Calculated properties

- MgRh2Ga (P4/mmm): DFT-r2SCAN K0 173 GPa
- finnemanite (Pb₅As₃O₉Cl): DFT-r2SCAN volume per atom 18.4 Å³/atom; vs experimental value: volume 18.08 Å³/atom (diffraction)
- TaSb3S8 (R-3m): r2SCAN+rVV10 K0 35 GPa
- Al2V2O7 (C2/c): r2SCAN+U stiffness matrix element C46 6.0 GPa
- YScB12 (P4/mmm): DFT-r2SCAN σ_abs/V for a small spherical nanoparticle in water at λ = 400–700 nm 11 μm²/μm³, σ_abs/V for a small spherical nanoparticle in water at λ = 700–1350 nm 21 μm²/μm³
- Rb₂Pt(CN)₄ (#74): DFT-r2SCAN average Bader volume per Rb atom 27.3 Å^3, average Bader volume per Pt atom 22.1 Å^3, average Bader volume per C atom 11.5 Å^3, average Bader volume per N atom 22.3 Å^3
- LaMgNiCd (Cmc21): DFT-r2SCAN La 5d PDOS per atom integrated over occupied states 2.8, lanthanum 5d band centre (filled states only, Fermi level at zero) -1.88 eV, La 4f PDOS per atom integrated over occupied states 0.2, lanthanum 4f band centre (filled states only, Fermi level at zero) -1.24 eV, Ni 3d PDOS per atom integrated over occupied states 9.0, nickel 3d band centre (filled states only, Fermi level at zero) -1.64 eV
- Li₂PoS₃ (#14): DFT-r2SCAN volume per atom 20.8 Å³/atom